According to r2SCAN+rVV10, Cs3 Sb2 Tl1 (space group No. 72) has an EFG tensor eigenvalue Vzz for Tl of 0.92 ×10²¹ V/m², an EFG asymmetry parameter η at the Tl site of 0.04, an EFG tensor eigenvalue Vzz for Sb of -32.8 ×10²¹ V/m², an EFG asymmetry parameter η at the Sb site of 0.22, a magnitude of the Sb quadrupole coupling constant of 431 MHz and a highest Sb NQR frequency of 128 MHz.
At the DFT (r2SCAN) level, C2 P1 Ti3 (space group No. 194) shows an absorptive part of the interband relative permittivity at 0.5 eV of 16, an absorptive part of the interband relative permittivity at 0.75 eV of 13, an absorptive part of the interband relative permittivity at 1 eV of 19, an absorptive part of the interband relative permittivity at 1.25 eV of 22, an absorptive part of the interband relative permittivity at 1.5 eV of 24 and an absorptive part of the interband relative permittivity at 2 eV of 27.
According to DFT (r2SCAN), As1 Co1 Ti2 (space group No. 11) has a shear modulus μ of 80.0 GPa, a Young's modulus E of 203 GPa, a Poisson coefficient of 0.27, a crystallographic density Dx of 6.45 g/cc, a bulk modulus (K) of 144 GPa and a universal anisotropy index A^U of 0.55.
According to DFT (r2SCAN), Fe1 P8 W1 (space group No. 163) has an EFG tensor eigenvalue Vzz for W of 2.26 ×10²¹ V/m², an EFG asymmetry parameter η at the W site of 0.00, an EFG tensor eigenvalue Vzz for Fe of -1.18 ×10²¹ V/m² and an EFG asymmetry parameter η at the Fe site of 0.00.
According to DFT (r2SCAN), Cu2 F5 (space group No. 2) has a volume per atom of 11.7 Å3/atom.
According to DFT (r2SCAN), Au7 Cu2 Ga2 (space group No. 12) has a Re εr at 633 nm wavelength of -16 and an ε″(633 nm) of 11.
At the r2SCAN+U+rVV10 level, TlAgFeBr4 (space group I-4) shows an electron effective mass of 42.00 m_e.
At the DFT (r2SCAN) level, C1 Hf3 In1 N1 (space group No. 164) shows an average interband contribution to Im(ε) in the 800–2500 nm range of 33.
According to DFT (r2SCAN), B1 Eu3 O9 Re1 (space group No. 173) has a formation energy of -2.81 eV atom⁻¹.
At the DFT (r2SCAN) level, CsCl-type LiPd shows a Re εr at 633 nm wavelength of -5.5 and an ε″(633 nm) of 14.
According to DFT (r2SCAN), Al2 Au6 Pd1 (space group No. 12) has an absorptive part of the interband relative permittivity at 3 eV of 9.3 and an absorptive part of the interband relative permittivity at 5 eV of 5.3.
According to DFT (r2SCAN), scandium orthovanadate (space group No. 12) has an electron effective mass along the b axis of 0.93 m_e, an effective mass mn* for electrons 10° away from [101] of 2.9 m_e and an effective mass mn* for electrons 23° away from [101̄] of 8.1 m_e.
At the DFT (r2SCAN) level, Hf3 Ni2 Sc1 (space group No. 26) shows a wavelength at the reflectance minimum of 440 nm and a reflectance at the dip of 44 %.
At the DFT (r2SCAN) level, Cu1 Pd1 Ti2 (space group No. 139) shows a Ti 3d partial density of states at the Fermi level per eV per Ti atom of 1.04, a Pd 4d partial density of states at the Fermi level per eV per Pd atom of 0.26 and a Cu 3d partial density of states at the Fermi level per eV per Cu atom of 0.15.
At the r2SCAN shifted to the HSE06 gap level, Ca2 N4 Sn1 Zr1 (space group No. 10) shows a refractive index along the c axis at 589 nm of 2.67, a n(589 nm) for E ⊥ bc of 2.92 and a refractive index for 589 nm light polarised parallel to the b-axis of 3.01.
According to DFT (r2SCAN), N1 Pd1 Ti3 (space group No. 74) has a Ti 3d orbital occupancy per atom of 2.7, a titanium 3d band centre (filled states only, Fermi level at zero) of -2.20 eV, a Pd 4d orbital occupancy per atom of 9.1, a palladium 4d band centre (filled states only, Fermi level at zero) of -3.88 eV, a N 2p orbital occupancy per atom of 4.2 and a nitrogen 2p band centre (filled states only, Fermi level at zero) of -5.51 eV.
At the DFT (r2SCAN) level, CmPt2 (space group Fd-3m) shows a plasma frequency ωp of 3.04 eV, a r.m.s. Fermi speed of 4.30 ×10⁵ m/s and a bulk resistivity × electron mean free path of 24.2 ×10⁻¹⁶ Ω m².
At the DFT (r2SCAN) level, Cr2 Ru1 Ta3 (space group No. 123) shows a m(Cr) of 0.71 Bohr magnetons.
At the r2SCAN+rVV10 level, C₂₁H₁₄INO₂S (space group No. 2) shows a N 2p orbital occupancy per atom of 3.6, a nitrogen 2p band centre (filled states only, valence band top at zero) of -3.79 eV, a S 3p orbital occupancy per atom of 1.6, a sulfur 3p band centre (filled states only, valence band top at zero) of -7.62 eV, an I 5p orbital occupancy per atom of 4.9 and an iodine 5p band centre (filled states only, valence band top at zero) of -1.52 eV.
According to DFT (r2SCAN), Sc11Pd4Au9 (space group Cmmm) has an average QTAIM charge of Sc of 1.64 e, an average QTAIM charge of Pd of -1.21 e and an average QTAIM charge of Au of -1.46 e.
According to DFT (r2SCAN), Cu2MnAl Heusler alloy (space group Fm-3m) has a Cu 3d orbital occupancy per atom of 9.7, a copper 3d band centre (filled states only, Fermi level at zero) of -3.69 eV, a Mn 3d orbital occupancy per atom of 5.6, a manganese 3d band centre (filled states only, Fermi level at zero) of -3.09 eV, an Al 3p orbital occupancy per atom of 3.0 and an aluminum 3p band centre (filled states only, Fermi level at zero) of -3.69 eV.
According to DFT (r2SCAN), Cr1 Cu1 S4 Zr1 (space group No. 74) has an electron effective mass of 0.31 m_e.
At the r2SCAN+rVV10 level, zirconium trisulphide (space group No. 63) shows an effective hole mass along the crystallographic c axis of 0.89 m_e and an a-axis hole effective mass of 2.8 m_e. As measured, ZrS3 (P21/m) has a hole mass of 0.87 m_e (along b, nano-ARPES) and a hole mass of 0.49 m_e (along a, nano-ARPES).
According to DFT (r2SCAN), C14 HfFe₂ has a bare Drude plasma energy of 3.22 eV, an unscreened plasma energy (minimum over polarisation directions) of 2.86 eV, a lowest plasmon energy ħω_pl of 9.51 eV, an αs (opaque sample) of 41 %, a T_lum (film thickness 10 nm) of 15 % and a bandwidth of hyperbolic dispersion of 0.00 eV.